Calculated properties

MgHgZn2Te4 (P-4m2)
functional: DFT-PBEsol
harmonic mean of the directional hole effective masses: 0.172 m_0
Hill-averaged shear modulus G_H: 17.09 GPa
Hill-averaged Young's modulus: 45.41 GPa
elastic stiffness constant C11: 71.84 GPa
elastic stiffness constant C12: 23.05 GPa

CsCl-type TiRu, under uniaxial strain of -1.5% in the [111] direction
functional: DFT (r2SCAN)
electronic density of states near the Fermi level (within about 0.2 eV): 0.225 states/eV per atom
Fermi-surface average of v_F: 7.512 10⁵ m/s
total energy per atom referenced to zero strain: 2.628 meV atom⁻¹
uniaxial stress (tension positive): -3.821 GPa

rhodium aluminide (RhAl) (P213)
functional: DFT (r2SCAN)
V/N: 13.7 Å³ per atom

SrCaAu2Ga2 (P-3m1)
functional: DFT-PBEsol
lowest zone-centre optic mode frequency (negative when imaginary): 57.37 cm-1

Ba2AuAs (R3m)
functional: DFT-PBEsol
enthalpy of formation: -0.84 eV atom⁻¹

CuIn4Sb (C2/m), same cell size and shape as AgIn4Sb
functional: DFT-PBEsol
electronic density of states near the Fermi level (within about 0.2 eV): 0.450 states/eV per atom
ħω_p (directional average): 7.515 eV
product of resistivity and electron mean free path, averaged over directions: 9.568 10⁻¹⁶ Ω m²

gallium(II) sulfide (GaS) (R3m), +3% equibiaxial strain in (0001)
functional: r²SCAN+D3(BJ)
cell length a: 3.684 angstrom
cell length c: 22.76 angstrom
density: 3.791 g cm⁻³
avg. NN distance r_NN: 2.358 angstrom
shortest Ga nearest-neighbour distance: 2.358 angstrom
distance from gallium to the furthest atom in its first coordination sphere: 2.438 angstrom
experiment: unstrained GaS (3-layer polytype, R3m): a = 3.601, c = 23.38 Å (powder, X-ray diffraction); unstrained GaS (hexagonal, P63/mmc): density 3.75 g/cm³

YAu5As (P4/mmm), same cell size and shape as YPt5As
functional: DFT (LDA)
electronic density of states near the Fermi level (within about 0.2 eV): 0.400 states/eV per atom

NiPtPb2 (P-3m1)
functional: hybrid DFT (HSE06)
B_0: 106 GPa

Ga2TeS (P63mc), +0.8% equibiaxial strain in (0001)
functional: r²SCAN+D4
V/N: 26.3 Å³ per atom

strontium metatantalate (SrTa2O6) (C2/m)
functional: DFT (r2SCAN)
V/N: 14.7 Å³ per atom
experiment: SrTa2O6 (Pnma): volume 13.12 Å³/atom (diffraction)

NbBiO5 (P4/n)
functional: DFT-PBEsol
lowest zone-centre optic mode frequency (negative when imaginary): 29.11 cm-1